Calculations on NbLi$_3$Se$_3$Te (R3m) with MGGAC (remark: doubtful) yield a hole mass (harmonic mean over directions) of 1.690 m_e.
With r2SCAN meta-GGA, we obtain for ordered Ta$_{0.25}$Nb$_{0.75}$Ru (Imm2) an energy of formation of -0.29 eV/atom.
Calculations on Sn$_2$SSe$_2$Te (P3m1) with HSE06 hybrid DFT yield a computed band gap of 0.00 eV.
Calculations on BiSbSTe2 (P2/m) with SCAN+rVV10 yield a volume of 30.7 Å³/atom.
With r2SCAN meta-GGA, we obtain for Ga$_6$PAs$_3$Sb$_2$ (P$\bar{4}$m2) (lattice fixed to that of In$_6$PAs$_3$Sb$_2$) a mean distance to the nearest neighbour of 2.674 Å and a mean distance from the Ga site to its 4 nearest neighbours of 2.698 Å.
Measurements on Mg3N2 (Ia-3) find a formation enthalpy of -0.954 eV/atom (298 K). Calculations on anti-B-sesquioxide-type Mg3N2 (C2/m) with HSE06 hybrid DFT yield an energy of formation of -0.69 eV/atom.
Calculations on Hg$_3$Cd$_4$MgSe$_8$ (P3m1) with N12 yield an energy of formation of -0.46 eV/atom.
Calculations on RhAg2Ga (P4/mmm) with DFT (PBEsol) yield an energy of formation of -0.16 eV/atom.
With MS0, we obtain for SrPb$_2$S$_3$ (P$\bar{3}$m1) a mean electron mass of 0.27 m_e.
As measured, unstrained Au (Fm-3m) has a volume of 16.96 Å³/atom (diffraction). With vdW-DF3-opt2, we obtain for fcc Au (+1% axial strain in the [110] direction) a volume of 17.5 Å³/atom.
Calculations on Al$_2$Cu$_6$B (Fm$\bar{3}$m) with HSEsol+SOC yield a computed band gap of 0.00 eV.
Calculations on PdBaO$_3$ (P6$_3$22) with HSE06 hybrid DFT yield a computed smallest direct gap of 3.544 eV and a hole mass (harmonic mean over directions) of 2.204 m_e.
With r2SCAN meta-GGA, we obtain for Ac$_4$N$_2$SeO$_2$ (C2/m) (remark: doubtful: the cell and its end members may not have kept one structure) an energy of mixing from Ac4N2O3 and Ac4N2Se3 in the C2/m structure of 71.82 meV/atom.
Calculations on defect chalcopyrite Al$_2$CdSe$_4$ (I$\bar{4}$) with DFT (PBEsol) yield a lowest optical phonon at the zone centre (negative if imaginary) of 64.48 cm⁻¹, a mean electronic relative permittivity of 6.479, a long-wavelength refractive index (mean over directions) of 2.546 and a birefringence (extraordinary less ordinary index) of -0.022.
Calculations on Ag2SnBr6 (R-3) (at 4 GPa) with r²SCAN+D3(BJ) yield a computed band gap of 1.42 eV.
Calculations on WNb$_3$C$_2$N$_2$ (Pmm2) with r2SCAN meta-GGA yield a volume of 10.9 Å³/atom.
Calculations on IrRuCaAs$_2$ (I$\bar{4}$m2) with HSE06 hybrid DFT yield a density of states within about 0.2 eV of the Fermi level of 0.295 states/eV per atom.
Calculations on C15 Co$_2$Zr (Fd$\bar{3}$m) (uniaxial strain ∥ [001]: +1.6%, transverse dimensions constant) with r2SCAN meta-GGA yield a mean distance to the nearest neighbour of 2.559 Å, a shortest distance from Co to its first shell of neighbours of 2.418 Å and a longest distance from Co to its first shell of neighbours of 2.438 Å.
With r²SCAN+rVV10, we obtain for CuRb$_2$F$_5$ (P4/mmm) (remark: not the ground state) an energy of formation of -2.46 eV/atom.
Calculations on W$_2$NbCN$_2$ (Cm) with r2SCAN meta-GGA yield a density of states within about 0.2 eV of the Fermi level of 0.303 states/eV per atom, a Drude plasma energy (mean over directions) of 4.595 eV and a resistivity times mean free path, ρλ (mean over directions) of 12.55 10⁻¹⁶ Ω m².
With vdW-DF-cx, we obtain for Na2LiInBrCl5 (P1) (remark: doubtful: it includes the strain energy of another functional's geometry) an energy of formation of -1.65 eV/atom.
With MACE-MPA-0 (machine-learned potential), we obtain for Hf3TiC2N2 (P4mm) a volume of 11.6 Å³/atom.
Calculations on ZnPt$_2$Rh (I$\bar{4}$m2) with r2SCAN meta-GGA yield an energy of formation of -0.27 eV/atom.
Calculations on GaAl$_3$Zn$_4$Y$_2$ (C222) with MACE-MPA-0 (machine-learned potential) yield a bulk modulus of 86 GPa.
With HISS+SOC, we obtain for Ga5PAs4 (Imm2) a volume of 21.9 Å³/atom.
With PBEsol+DMFT, we obtain for Co$_3$Sr$_2$Ge (R$\bar{3}$m) a computed band gap of 0.00 eV.
With SG4, we obtain for Hg2SnSiAs4 (I-4) (+2% biaxial strain in the (001) plane) a volume of 26.2 Å³/atom.
Calculations on WNb$_7$ (I4/mmm) with GFN1-xTB (tight binding) yield a volume of 18.4 Å³/atom.
With PET-OMat-S (machine-learned potential), we obtain for CuAuIn4 (P4/mmm) (remark: without LO-TO splitting) a top optical phonon of 150 cm-1.
With DFT (PBEsol), we obtain for ZrNiF$_6$ (Fm$\bar{3}$m) a largest spin moment on one atom of 1.713 μB.
In experiments on unstrained SnZnAs2 (chalcopyrite, I-42d), the band gap is 0.73 eV (at Γ). With evGW0@r²SCAN, we obtain for chalcopyrite SnZnAs$_2$ (I$\bar{4}$2d) (-2.4% axial strain in the [001] direction) a computed smallest direct gap of 0.602 eV.
Calculations on BiLaLi$_2$Se$_3$S (Pm) with DFT (PBEsol) yield a longitudinal speed of sound in a polycrystal of 3.431 km/s, a transverse speed of sound in a polycrystal of 1.890 km/s and an elastic Debye temperature of 218.8 K.